{"formula": "InN₂Sc", "sg": "Pmmm, no. 47", "xc": "PBEsol", "energy of formation [eV/atom]": -0.95}
{"formula": "CoSi", "sg": "F-43m", "xc": "PBEsol", "energy of formation [eV/atom]": 0.38, "measured": "CoSi (P213): formation enthalpy -100 kJ/mol (298 K)"}
{"formula": "O₆PbSn₂Zr", "sg": "Fm3̄m, no. 225", "xc": "r2SCAN", "remark": "doubtful: it includes the strain energy of another functional's geometry", "energy of formation [eV/atom]": -1.65}
{"formula": "Ca₂FeO₆Re", "sg": "P2₁/c, no. 14", "xc": "PBE+U", "energy of formation [eV/atom]": -2.57}
{"formula": "PdS₂", "sg": "P3̄m1, no. 164", "xc": "MACE-MPA-0 (machine-learned potential)", "remark": "doubtful: it includes the strain energy of another functional's geometry", "energy of formation [eV/atom]": -0.11, "measured": "PdS2 (Pbca): formation enthalpy -81 kJ/mol (298 K, thermochemical tables)"}
{"formula": "CCo₃NdNi", "sg": "P6/mmm, no. 191", "xc": "PBE", "energy of formation [eV/atom]": -0.14}
{"formula": "Sc2YGa2N5", "sg": "R3m", "xc": "LDA", "energy of formation [eV/atom]": -1.66}
{"formula": "As₄Fe₃Mg₃", "sg": "P4̄3m, no. 215", "xc": "PBEsol", "remark": "not the ground state", "energy of formation [eV/atom]": -0.11}
{"formula": "Na₂O₃Sn", "sg": "Cmcm, no. 63", "xc": "LDA", "remark": "doubtful: it includes the strain energy of another functional's geometry", "energy of formation [eV/atom]": -1.84, "measured": "Na2O3Sn (phase not stated): formation enthalpy -276 kcal/mol (298 K)"}
{"formula": "C₅Si₄Ta", "sg": "Cm, no. 8", "xc": "TPSS", "remark": "doubtful: it includes the strain energy of another functional's geometry", "energy of formation [eV/atom]": -0.16}
{"formula": "In₂Ni₉Y", "sg": "P4/mbm, no. 127", "xc": "PBE", "energy of formation [eV/atom]": -0.22}
{"formula": "AlLu₂O₆Sc", "sg": "I4/m, no. 87", "xc": "PBE", "remark": "doubtful: it includes the strain energy of another functional's geometry", "energy of formation [eV/atom]": -3.29}